First-principles data

Within r²SCAN+rVV10, triclinic HgIO3 (P-1) is found to have a net spin moment of 0.00 μB per atom. Within PBEsol, cubic Ta2ReOs (Fm-3m) is found to have a mass per unit volume of 19.39 g/cm3 and a Fermi-level density of states of 0.64 per eV per atom. Within DD-r²SCANH with spin-orbit coupling, TlPb2Nb3O10 (Pmc21) is found to have a difference between the lowest direct and fundamental band gaps (E_dir − E_g) in DD-r2SCANH of 0.93 eV. Within Boltzmann equation in PET-MAD, on a structure that the potential relaxed and DFT didn't, HgPbAs6P8 (Pnma) (temperature: 300) is found to have a Γ_4ph/Γ_total of heat-carrying modes (300 K, BTE, ML potential) of 9 %, a phonon mean-free-path at a normalised accumulated thermal conductivity of 0.5 at 300 K (Peierls–Boltzmann equation, ML interatomic potential) of 8.6 nm, a lattice thermal conductivity κ_a at 300 K (Boltzmann transport, ML potential) of 0.32 W/(m·K), a κ_L along b at 300 K (BTE, MLIP) of 2.40 W/(m·K) and a c-axis lattice thermal conductivity at 300 K from the Boltzmann transport equation with a machine-learned potential of 0.28 W/(m·K). tetragonal La2Ni3Bi4 (P4mm) was studied in r²SCAN+rVV10, where its volume equals 23.5 A^3/atom. Within r²SCAN with independent particles and r²SCAN's gap, hexagonal NaLi2As (P6_3/mmc) is found to have a high-frequency dielectric constant ε_∞ in the independent-particle approximation of 7.21 and a polarization-dependent absorption edge shift of 0.30 eV. triclinic Pb2HgBr6 (P-1) was studied in r2SCAN, where its hole effective mass in the heaviest direction equals 4.84 m_0, its density of states effective mass of holes m_dh equals 2.59 m_0, its separation ΔE between the top valence band and the next lower band at the hole band edge equals 0.39 eV and its minimum energy spacing between the highest and second-highest valence bands near the band edge equals 0.19 eV. BaSrSnO4 (I4mm) (carriers: electrons) was studied in a calculation of masses (PBEsol's bands fitted to HSE06's, without spin-orbit coupling), where its smallest HSE06 direct gap between the first and second conduction bands near the band edge equals 1.56 eV. Experiment gives Cr2S3 (β, R-3) an ordered moment of 1.82 μB (for Cr, 4.2 K, Cr III site). Within r2SCAN, rhombohedral Cr2S3 (chromium sesquisulfide) (R-3c) is found to have a maximum local moment m_max of 2.79 μ_B, a J_s of 0.82 T and an energy of the lowest non-ferromagnetic order relative to the ferromagnetic state of 24.4 meV per magnetic atom. Within r²SCAN+rVV10, ThSiTe (Cmmm) is found to have a net spin moment of 0.00 μB per atom. As measured, Y2O3 (Ia-3) has a longitudinal speed of sound of 6.931 km/s (polycrystal, 99.7% dense, ultrasonic) and a Debye temperature of 460 K (approximate). As measured, Y2O3 (cubic, Ia-3) has a transverse speed of sound of 3.609 km/s (polycrystal, 298 K, resonance). Within r²SCAN, from the elastic constants, rhombohedral Y2O3 (yttria) (R-3c) is found to have a polycrystalline longitudinal sound velocity of 6.78 km s⁻¹, a shear-wave speed in the polycrystal of 3.60 km s⁻¹ and a Debye temperature θ_D calculated from elastic constants of 489 K. monoclinic CaLuC4 (C2/m) was studied in r2SCAN, where its smallest principal plasma frequency ħω_p equals 2.62 eV, its flat-surface solar absorptance equals 46 %, its Q_LSP (−ε′/ε″) at 633 nm equals 1.43, its reflectance R at λ = 633 nm equals 70 % and its luminous transmittance in daylight (10 nm film) equals 82 %. Ba2MgF6 (P-3m1) was studied in r2SCAN (remark: without LO-TO splitting), where its highest Γ-point phonon frequency equals 454 1/cm. tetragonal niobium oxyphosphate was studied in an independent-particle absorption spectrum (r²SCAN, shifted to HSE06's gap), where its Δn at 589 nm equals 0.099, its optical constant n at 589 nm equals 1.97 and its calculated energy of the absorption threshold above the fundamental gap equals 0.25 eV. monoclinic TaWS4 (Pm) was studied in r²SCAN with spin-orbit coupling, where its average spin splitting at the Fermi level (r2SCAN) equals 195 meV. In experiments on ZnSeO3 (phase not stated), the formation enthalpy is -1.352 eV/atom (298 K). Within PBEsol, monoclinic ZnSeO3 (zinc selenite) (P2_1/c) is found to have a ΔH_f of -1.13 eV atom⁻¹.